DFT results

crystal	symmetry	system	measured	functional	result
MnVB2	Amm2	-	-	r²SCAN	atomic volume 8.8 Å³/atom
BiSbCl8	Pnma	-	-	HSE	calculated smallest valence-to-conduction band separation at the same k-point 2.60 eV
TiZrO4	Cmmm	-	TiZrO4 (columbite-type (alpha-PbO2), disordered cations, Pbcn): bulk modulus 144 GPa (ceramic, 300 K, high-pressure x-ray diffraction)	r²SCAN	incompressibility 225 GPa
WThN3	Pnma	(001) slab	-	r²SCAN	specific surface energy 1.58 J/m2
Bi4Mn2MgCaCs2	P42/mcm	-	-	r²SCAN	E_f -0.41 eV per atom
Mn4MgGe3	Cmmm	-	-	r²SCAN	largest local moment 3.72 Bohr magnetons; saturation magnetic polarisation Js 0.00 T; magnitude of the spin polarisation of the Fermi-level density of states 0.00 %; energy gain of the FM state over the most stable alternative spin configuration -38 meV per magnetic atom
Ga2O3	Immm	(130) slab	-	r²SCAN	specific surface energy 0.96 J/m2
Ga3Cd2P3Se2	P21	-	-	r2SCAN+rVV10	magnetic moment per atom 0.00 Bohr magnetons per atom